Computed values

When MgVO3 (space group P-1) is calculated with r2SCAN, the largest atomic magnetic moment is 0.73 μB, the saturation magnetization is 0.00 T and the lowest energy among non-FM spin configurations, referenced to FM is -15 meV per magnetic atom.
We ran r²SCAN+rVV10 on MgInAlTe4 (space group I-4) and found that its ρ is 4.80 g/cc, its decomposition energy (negative if stable) is 9 meV/atom and its cohesive energy is 3.24 eV atom⁻¹.
We ran r2SCAN on the Pt8In(100) surface (space group I4/mmm) and found that its workfunction is 5.1 eV.
When hexagonal perovskite Ba5Ta4O15 is calculated with r²SCANh, the atomic volume is 14 A^3/atom. As measured, it has a volume of 14.23 Å³/atom (diffraction).